Computed values

LuNbSe4, sheet, +1.5% uniaxial strain in its plane, at right angles to a shortest lattice vector / PBEsol / WF: 5.7 eV
HgZn₃Te₄ [Amm2], -3% [010] uniaxial strain / PET-MAD-S 1.6 (machine-learned potential) / strain energy per atom: 4.935 meV/atom / uniaxial stress (tension positive): -1.740 GPa
MgSiAs₂ [Pna2₁] / GLLB-SC / CBM effective mass: 0.41 mₑ
ZrSiC₂ [R3m] / vdW-DF-cx / calculated minimum direct band gap: 0.991 eV
CoCrS₂I₂, 2D sheet / PBEsol / ΔHf: -0.5 eV atom⁻¹
NaBiS₂ [Cccm] / PBEsol / GH: 28.83 GPa / modulus of elasticity (Hill average): 72.06 GPa / Γ-point frequency of the computational cell's topmost phonon branch: 262.1 cm^-1 / energy relative to the I41/amd ordering: -9.469 meV/atom
YCoGe₅ [P4/mmm] / r2SCAN / near-Fermi-level density of states (DOS, window half-width ≈ 0.2 eV): 0.539 states/eV per atom
NbMo7N8 [P3m1], -1% uniaxial strain along [0001] / PBE / volume: 10 A^3/atom
In₂GaAlSb₄ [P4̄m2] / r2SCAN / volume: 32 A^3/atom
Hf₂NbCN₂ [I4mm] / MACE-MPA-0 (machine-learned potential) / ΔHf: -1.3 eV atom⁻¹
Pd3Ag3Ge2 [R-3m], at 4 GPa / MACE-MPA-0 (machine-learned potential) / volume: 16 A^3/atom
GaAlO₃ [Cm] / PBE0@PBE / calculated minimum direct band gap: 5.907 eV [measured: GaAlO3 (alloy, R-3c): band gap 6.45 eV (film, XPS energy-loss onset)]
VTe₂, 2D sheet / PBEsol / WF: 4.6 eV
Sc₃Al₂BN₆ [C2/m] / r2SCAN / hole eff. mass (directional harmonic avg.): 0.447 mₑ
MgSnNb₂O₈ [Amm2] / SevenNet-l3i5 (machine-learned potential) / volume: 14 A^3/atom
Pb₂SSe [Imma] / PET-OMAD-S (machine-learned potential) / ΔHf: -0.5 eV atom⁻¹
VTaC₂ [P4/mmm] / SevenNet-l3i5 (machine-learned potential) / GH: 152.2 GPa / modulus of elasticity (Hill average): 393.8 GPa / C11: 510.7 GPa / C12: 256.8 GPa / C13: 161.3 GPa / C33: 691.0 GPa
cubic GaAs, at 3 gigapascals / PBEsol / a-axis length: 5.587 angstrom / density: 5.509 g/cm³ / average distance from each atom to its closest neighbor: 2.419 angstrom [measured: GaAs (zincblende, F-43m) at ambient pressure: a = 5.653 Å (300 K), density 5.32 g/cm³ (300 K)]
Mg₆SiO₈ [P6₃mc] / PBE / volume: 15 A^3/atom
TiSn3Te8 [R-3m] / PBEsol / ΔHf: -0.2 eV atom⁻¹
FePtPdNi [Pmmm] / PET-OMat-S (machine-learned potential) / ΔHf: -0.1 eV atom⁻¹
Sn₄S₃Se₂Te₃ [Pm] / PBE+D3(BJ) / near-Fermi-level density of states (DOS, window half-width ≈ 0.4 eV): 0.289 states/eV per atom
B2 RhIn / PBEsol / volume: 16 A^3/atom [measured: volume 16.32 Å³/atom (diffraction)]
Si₃CO₈ [C2] / LDA / calculated minimum direct band gap: 5.734 eV
Na3AsS4 [P-421c], at 3 GPa / PET-OMAD-S (machine-learned potential) / volume: 19 A^3/atom
HfZrO₄ [Pc], -2.4% biaxial strain parallel to (001) / PBE / calculated E_gap: 4.0 eV
HgTl₂C₂ [P3̄m1] / rev-vdW-DF2 / near-Fermi-level density of states (DOS, window half-width ≈ 0.2 eV): 0.553 states/eV per atom
ScGaAl₂N₄ [P3m1] / PBE / hole eff. mass (directional harmonic avg.): 0.656 mₑ / GH: 75.06 GPa / modulus of elasticity (Hill average): 196.0 GPa / C11: 299.6 GPa / C12: 108.6 GPa
Ag₂Nb₄O₁₁ [C2/m] / PBE0 / calculated minimum direct band gap: 3.844 eV [measured: Ag2Nb4O11 (R3c): smallest direct gap 3.3 eV (powder, UV-visible diffuse reflectance)]
WMoSe₂Te₂ [P3m1], at 4.5 gigapascals / PBE+D3(BJ) / volume: 20 A^3/atom
InGaPAs [P3m1], +1.5% [0001] uniaxial strain / PET-OMAD-S (machine-learned potential) / lowest q = 0 optical phonon frequency ν_opt (minus sign if imaginary): 51.35 cm^-1
Li₄YTaO₆ [C2], +2.4% [100] uniaxial strain / PBE / hole eff. mass (directional harmonic avg.): 1.663 mₑ